Calculated properties

| compound | symmetry | system | theory | remark | result | expt. |
|---|---|---|---|---|---|---|
| Sr5As4 | Cmce | (010) surface plane | r2SCAN+rVV10 | - | γ_surf 0.8 J/m2 | - |
| S | P3_221 | (11-20) surface plane | r2SCAN+rVV10 | - | γ_surf 0.1 J/m2 | - |
| LiGaTiGeO6 | Cm | - | r²SCAN | - | ε_inf 4.32; frequency of the lowest-lying optic mode at the zone centre 110 1/cm; wavenumber of the highest vibrational mode at the Brillouin zone center with TO–LO splitting 850 1/cm; lowest polar phonon frequency 110 1/cm; static birefringence 1.80 | - |
| C14 Laves phase ZrRu2 | - | (21-30) surface plane | r²SCAN | - | γ_surf 2.5 J/m2 | - |
| Ti5InGaC3 | R3m | spin-orbit: if heavy | r²SCAN | - | r2SCAN electron-phonon resistivity at 300 K in the lowest-resistivity direction, including any SOC correction 11.81 μΩ·cm; r2SCAN electrical resistivity anisotropy ratio (max/min, including any SOC correction) 10.33; Ziman resistivity ρe-ph at T = 77 K (r²SCAN plus SOC correction, if any) 1.68 μΩ·cm; relative increase in electron-phonon resistivity with temperature at 300 K in r²SCAN (spin-orbit correction included, if any) 0.430 % per K; electron Drude lifetime τD at T = 300 K from r2SCAN, with spin–orbit correction if any 25.3 fs; plasma frequency ωp (r²SCAN, with any spin-orbit correction) 3.38 eV | - |
| VMnCo4Ge2 | Amm2 | - | r²SCAN | - | average volume per atom 12 Å^3/atom | - |
| Al7O3(PO4)5 | P1 | - | r²SCAN | - | formation energy per atom -2.9 eV per atom | - |
| MgZrSb | I4/mmm | - | the Boltzmann equation for a metal (on r2SCAN's electron-phonon coupling, with PBEsol's spin-orbit correction) | - | electron λ_mfp (300 K, r2SCAN, any SOC correction applied) 9.2 nm; phonon-limited electrical resistivity at 300 K (r2SCAN, including any spin-orbit correction) 18.73 μΩ·cm; line resistivity at 8 nm linewidth and 300 K (square cross-section, r2SCAN with any spin-orbit coupling correction) 27.6 μΩ·cm; electron Drude lifetime τD at T = 300 K from r2SCAN, with spin–orbit correction if any 13.9 fs; ρ_max/ρ_min over crystal directions 20.51; lowest principal resistivity ρ_min at 300 K (phonon scattering only) 12.79 μΩ·cm | - |
| Ca2TiSn2O8 | C2/m | - | r2SCAN+rVV10 | - | average volume per atom 13 Å^3/atom | - |
| MnRuSn | Pnma | (201) surface plane | r²SCAN | - | workfunction 4.1 eV | - |
| LiAu3Ga4S8 | Pmc2_1 | - | r2SCANh | - | formation energy per atom -0.7 eV per atom | - |
| La3BiO4 | P4/mmm | - | r²SCAN | the magnetic order is undecided | maximum local moment m_max 0.24 Bohr magnetons; magnetization 0.00 T; absolute spin polarisation at the Fermi level 0.00 %; energy of the lowest non-ferromagnetic order relative to the ferromagnetic state -3 meV per magnetic atom | - |
| ScHf2Ir2PtBiSb2 | Imm2 | - | r²SCAN | - | bulk elastic modulus 145 GPa | - |
| kagome FeSn | P6/mmm | - | r²SCAN | - | average volume per atom 18 Å^3/atom | volume 18.15 Å³/atom (diffraction) |
| Cs4Pd | P-6m2 | - | r2SCAN+rVV10 | - | ρ 2.92 g/cm³; ΔE vs. competing phases 109 meV per atom; cohesive energy of the solid 1.41 eV per atom; electronic density of states at the Fermi level N(EF) 0.73 per eV per atom | - |
| FeTi4W2Si4N13 | P21/m | - | r²SCAN | - | bulk elastic modulus 123 GPa | - |